Benchmark for DyFe4Ge2 (P42/mnm)

Lattice constant a: experiment: 7.303 Å (ZrFe4Si2 type) | calculated: DFT (PBE) 7.223 Å
Lattice constant c: experiment: 3.865 Å (ZrFe4Si2 type); 3.866 Å (polycrystal, 295 K, powder X-ray diffraction) | calculated: DFT (PBE) 3.801 Å